{"compound": "CsKCl2F4", "space_group": "R-3m", "method": "hybrid DFT (HSE06)", "computed E_gap [eV]": 5.43}
{"compound": "CoCuSi4", "space_group": "R-3m", "method": "DFT-PBEsol", "formation enthalpy [eV per atom]": -0.26}
{"compound": "3R-cuprous chromite", "method": "a learned potential, quasi-harmonic to first order, on a structure that the potential relaxed and DFT didn't", "coefficient of linear thermal expansion parallel to c at 300 K (machine learning force field) [ppm/°C]": 1.4}
{"compound": "ZnIn2S4 (zinc indium sulfide)", "space_group": "P21/m, monoclinic", "method": "r²SCAN+rVV10", "highest hole effective mass in any crystal direction [mₑ]": 6.79, "energy separation between the highest and second-highest valence bands at the VBM k-point [eV]": 0.23, "minimum CB to CB+1 separation ΔE_min around the CBM [eV]": 0.44, "minimum splitting between the top two valence bands near the VBM [eV]": 0.13, "mean valence-band hole mass parallel to the layers [mₑ]": 4.40}
{"compound": "GaInTe2", "space_group": "P63mc, hexagonal", "method": "HSE06+D3", "computed E_gap [eV]": 0.60}
{"compound": "Ga3O3(BO3)", "space_group": "P63/m", "method": "r²SCAN, averaged at 300 K", "mean hole effective mass m_h* [mₑ]": 6.80}
{"compound": "orthorhombic bismuth titanate", "space_group": "Aea2, orthorhombic", "expt.": "band gap = 3.33 eV (orthorhombic layered perovskite (Aurivillius), powder, UV-vis diffuse reflectance spectroscopy)", "method": "G0W0 with spin-orbit coupling", "computed E_gap [eV]": 3.87}
{"compound": "Tc3B4C", "space_group": "P-6m2, hexagonal", "method": "DFT (r2SCAN)", "atomic volume [Å³ per atom]": 9.2}
{"compound": "IrReP", "space_group": "F-43m, cubic", "method": "DFT-PBEsol", "crystallographic density D_x [g/cm^3]": 15.75, "DOS at the Fermi level [per eV per atom]": 0.71}
{"compound": "Mn2CaSb2", "space_group": "P-3m1, trigonal", "method": "r²SCANh", "r²SCANh bandgap E_g [eV]": 0.95, "E_g,dir − E_g (r2SCANh) [eV]": 0.95}
{"compound": "Sn4MgLi", "space_group": "Pmmm, orthorhombic", "method": "DFT (r2SCAN)", "net spin moment [μ_B/atom]": 0.00}
{"compound": "Rb2ZrO3 (rubidium zirconate)", "space_group": "Cmc21, orthorhombic", "method": "DFT (r2SCAN)", "formation enthalpy [eV per atom]": -2.67}